DFT results

When B₇NSb₆ (space group I4̄m2, #119) is calculated with PET-OMat-S (machine-learned potential), the volume is 16.5 Å³/atom.
We ran rVV10 on ordered InSe₀.₇₅S₀.₂₅ (space group R3m, #160) (P = 1 GPa) and found that its volume is 28.8 Å³/atom.
When TiZrPbSe₆ (space group R3, #146) is calculated with rVV10, the volume is 26.1 Å³/atom.
We ran MACE-MPA-0 (machine-learned potential) on vanadium aluminium carbide MAX phase ((112̄0)-plane biaxial strain: -1.5%) and found that its volume is 11.9 Å³/atom.
When perovskite potassium tantalum oxide (uniaxial [111] strain of -1%) is calculated with DFT (PBEsol), the volume is 12.6 Å³/atom. Experimentally, unstrained KTaO3 (Pm-3m) has a volume of 12.69 Å³/atom (298 K, diffraction).
When BeZn4S4Se (space group R3m) is calculated with MACE-MPA-0 (machine-learned potential), the volume is 19.8 Å³/atom.
When Nb₂Ni₄Al₃Ge₃ (space group I4/mmm, #139) (P = 20 GPa) is calculated with r2SCAN+rVV10, the volume is 12.1 Å³/atom.
We ran r2SCAN meta-GGA on EuCuSF (space group P4/nmm, #129) and found that its volume is 16.3 Å³/atom. Experimentally, EuCuSF (P4/nmm) has a volume of 16.85 Å³/atom (diffraction).
When ordered Mg₀.₅Cd₀.₅Te (space group P4̄m2, #115) ((001)-plane biaxial strain: +1.5%) is calculated with r2SCAN meta-GGA, the volume is 34.8 Å³/atom.
We ran optB88-vdW on LaIrGa3 (space group I4mm) and found that its volume is 20.5 Å³/atom.
We ran r2SCAN meta-GGA on ordered Hf₀.₅Zr₀.₅RuSb (space group P4̄m2, #115) and found that its volume is 20.8 Å³/atom.
When TiNb₂C₂ (space group Immm, #71) is calculated with DFT (PBEsol), the volume is 12.6 Å³/atom.
When W₂SeSO₈ (space group Cm, #8) is calculated with HSE06 hybrid DFT, the volume is 13.3 Å³/atom.
We ran r2SCAN+SOC on PtIn2 (space group Fm-3m) and found that its volume is 21.8 Å³/atom. Experimentally, it has a volume of 21.37 Å³/atom (diffraction).
When CdY₂SiO₆ (space group R3̄, #148) is calculated with SevenNet-l3i5 (machine-learned potential), the volume is 12.2 Å³/atom.
When Hg6SeS5 (space group P1) is calculated with DFT-LDA, the volume is 22.3 Å³/atom.
We ran PET-OMAD-S (machine-learned potential) on Ir₂Au₅ (space group C2/m, #12) and found that its volume is 16.1 Å³/atom.
We ran DFT (PBEsol) on cubic perovskite BaMoO3 (space group Pm-3m) and found that its volume is 12.9 Å³/atom.
We ran DFT (PBEsol) on LiAgTa₂O₆ (space group R3, #146) and found that its volume is 11.4 Å³/atom.
We ran r2SCAN meta-GGA on ordered CdS₀.₂₅Se₀.₅Te₀.₂₅ (space group I4̄2m, #121) and found that its volume is 29.4 Å³/atom.
We ran rMS-RPBEl on lanthanum(III) sulfide (space group R3̄c, #167) and found that its volume is 30.2 Å³/atom. Measurements on La2S3 (Pnma) find a volume of 25.78 Å³/atom (diffraction).
When MoZr3Nb2N6 (space group P-6m2) is calculated with SCAN+rVV10, the volume is 11.1 Å³/atom.
When Zr4Ta4Ag3Au (space group I4mm) is calculated with PET-OMAD-S (machine-learned potential), the volume is 18.6 Å³/atom.
When ZrTiC (space group C2/m, #12) is calculated with r2SCAN+SOC, the volume is 15.2 Å³/atom.
We ran HSE06 hybrid DFT on LaPdHgGa₂ (space group F222, #22) and found that its volume is 21.1 Å³/atom.
We ran DFT (PBEsol) on Ca2Au2PSb (space group P3m1) (at 3 GPa) and found that its volume is 21.1 Å³/atom.
We ran PET-MAD-S 1.6 (machine-learned potential) on FrCsRb₂Pt₂H₄ (space group Amm2, #38) and found that its volume is 25.4 Å³/atom.
We ran PET-OMAD-S (machine-learned potential) on Mg₂ZrO₄ (space group Imma, #74) and found that its volume is 11.8 Å³/atom.
When CN₆O (space group Pnma, #62) (P = 8 GPa) is calculated with r2SCAN+D3(BJ)-ATM, the volume is 10.1 Å³/atom. Experimentally, CN6O (Pnma) at ambient pressure has a volume of 13.58 Å³/atom (150 K, diffraction).
We ran DFT (PBEsol) on Ga₆N₂P₂SbAs (space group P1, #1) and found that its volume is 18.2 Å³/atom.
We ran HSE06 hybrid DFT on SnGe₆C (space group P3m1, #156) (uniaxial [0001] strain of +0.75%) and found that its volume is 21.6 Å³/atom.
When beta-hafnium molybdate is calculated with PET-OMAD-S (machine-learned potential), the volume is 12.7 Å³/atom.